Experimentally, BN (P63/mmc) has a band gap of 6.4 eV (hexagonal, approximate). Experimentally, BN (hexagonal (h-BN), P63/mmc) has a smallest direct gap of 6.4 eV (film, 300 K, photocurrent spectroscopy). Within QSGW with the vertex, h-boron nitride in P63/mmc is found to have a quasiparticle band gap from QSGW including vertex corrections of 6.81 eV and a smallest direct gap in vertex-corrected quasiparticle self-consistent GW of 7.32 eV.

Be2MgN2 in P-3m1 was studied in QSGW with the vertex, where its quasiparticle band gap from QSGW including vertex corrections equals 6.66 eV and its smallest direct gap in vertex-corrected quasiparticle self-consistent GW equals 7.69 eV.

Measurements on Al3GaO6 (alloy, R-3c) find a band gap of 7.88 eV (film, XPS energy-loss onset). Al3GaO6 in R3 was studied in QSGW with the vertex, where its quasiparticle band gap from QSGW including vertex corrections equals 8.81 eV and its smallest direct gap in vertex-corrected quasiparticle self-consistent GW equals 8.89 eV.

In experiments on SrGeO3 (Pm-3m), the band gap is 2.7 eV (cubic perovskite) and the smallest direct gap is 3.5 eV (cubic perovskite). Within QSGW with the vertex, strontium metagermanate (SrGeO3) in Pm-3m is found to have a quasiparticle band gap from QSGW including vertex corrections of 3.40 eV and a smallest direct gap in vertex-corrected quasiparticle self-consistent GW of 4.11 eV.

BeLiN in P4/nmm was studied in QSGW with the vertex, where its quasiparticle band gap from QSGW including vertex corrections equals 6.37 eV and its smallest direct gap in vertex-corrected quasiparticle self-consistent GW equals 6.69 eV.